Computed values

Compound & Space group & System & Functional & Remark & Calculated bandgap [eV] & experiment \\
\hline
RuHfGe & No. 62 & biaxial ε$_{∥}$ = -0.5%, (100) plane & hybrid DFT (HSE06) & - & 0.00 & - \\
MoNbSi$_{2}$C$_{4}$ & No. 156 & P3m1 ordered phase, 20% dissimilar pairs & hybrid DFT (HSE06) & - & 0.00 & - \\
InPd$_{3}$Ag$_{3}$Sb & No. 44 & - & hybrid DFT (HSE06) & - & 0.00 & - \\
VInCd$_{2}$As$_{4}$ & No. 82 & biaxial ε$_{∥}$ = +0.75%, (001) plane & hybrid DFT (HSE06) & doubtful: the k-points may have missed a band edge, or a crossing of bands & 0.57 & - \\
CoFeLa$_{2}$O$_{6}$ & No. 148 & uniaxial [0001] strain of -2.25% & hybrid DFT (HSE06) & - & 2.92 & - \\
N & R-3c & +1.2% shear strain between [1-100] and [11-20] & GW (G₀W₀@r2SCAN) & - & 13.56 & N2 (Pa-3): optical gap = 8.5 eV (film, 6 K, VUV absorption) \\
AlIn$_{4}$P$_{3}$As$_{2}$ & No. 44 & - & MS0 & - & 0.79 & - \\
antiperovskite Sc3InN & Pm-3m & +1.2% biaxial strain in the (111) plane & vdW-DF-cx & - & 0.00 & - \\
Zn$_{3}$GeO & No. 221 & - & hybrid DFT (HSE06) & - & 0.00 & - \\
CaSr$_{3}$O$_{4}$ & No. 221 & - & PBEsol+SOC & - & 3.16 & - \\
GaNi$_{5}$P & No. 123 & biaxial ε$_{∥}$ = -1%, (100) plane & HSE03 & - & 0.00 & - \\
PbSnO$_{3}$ (lead metastannate) & No. 140 & biaxial ε$_{∥}$ = +1.5%, (001) plane & hybrid DFT (HSE06) & - & 2.85 & unstrained PbSnO3 (Fd-3m): band gap = 2.8 eV (powder, UV-vis diffuse reflectance) \\
Ga$_{4}$AlNP$_{4}$ & No. 160 & - & rMS-RPBEl & - & 0.46 & - \\
NiGe (nickel germanide) & No. 216 & - & DFT-PBEsol & - & 0.00 & - \\
Ga$_{4}$Mn & No. 229 & sheared by +1.5% between the [110] and [001] axes & PBEsol+DMFT & not the ground state & 0.00 & unstrained Ga4Mn (Im-3m): band gap = 0 eV (a metal, no gap) \\
Li$_{3}$AsO$_{4}$ (lithium arsenate) & No. 218 & - & PBE0-1/3 & - & 7.64 & - \\
InV$_{5}$ & No. 65 & - & DFT (LDA) & - & 0.00 & - \\
P & Im-3m & - & DFT (LDA) & - & 0.00 & P (black phosphorus (orthorhombic), Cmce): band gap = 0.33 eV (4.4 K, scanning tunneling spectroscopy) \\
Cd$_{4}$SSe$_{3}$ & No. 25 & - & hybrid DFT (HSE06) & - & 1.56 & - \\
famatinite-type GaIn$_{3}$As$_{4}$ & No. 121 & uniaxial [001] strain of -3% & CAM-B3LYP & - & 2.53 & unstrained In0.75Ga0.25As (alloy, F-43m): band gap = 0.57 eV (12 K, band-to-band photoluminescence peak) \\
Ni2In-type SnMn$_{2}$ & - & non-spin-polarized & DFT (LDA) & - & 0.00 & - \\
Ca$_{2}$OF$_{2}$ & No. 164 & - & DFT (LDA) & - & 5.26 & - \\
In$_{3}$PtNi & No. 10 & lattice fixed to that of PtAuIn$_{3}$ & DFT (r2SCAN) & - & 0.00 & - \\
A15 PdV$_{3}$ & - & - & DFT (LDA) & - & 0.00 & band gap = 0 eV (A15, a metal, no gap) \\
Ni$_{2}$Li & No. 227 & - & PBEsol+DMFT & - & 0.00 & - \\
CuCo$_{2}$Ti$_{3}$ & No. 123 & sheared by +2.25% between the [001] and [100] axes & DFT (LDA) & - & 0.00 & - \\
Cu$_{3}$Ti$_{2}$ & No. 139 & biaxially strained by +1% in the (001) plane, cell otherwise fixed & hybrid DFT (HSE06) & - & 0.00 & - \\
Ba2SrInO & P4/mmm & - & DFT (r2SCAN) & - & 0.00 & - \\
SnPb$_{3}$Se$_{2}$Te$_{2}$ & No. 99 & - & hybrid DFT (HSE06) & - & 0.68 & - \\
PF$_{4}$ & No. 1 & lattice fixed to that of AsF$_{4}$ & HSE06+D3(BJ) & - & 7.14 & - \\
Y$_{2}$SrBaO$_{5}$ & No. 2 & P-1 ordered phase, 100% dissimilar pairs & TM & - & 2.98 & - \\
Co$_{7}$Ni$_{2}$ & No. 71 & biaxial ε$_{∥}$ = -1%, (100) plane & DFT-PBEsol & - & 0.00 & - \\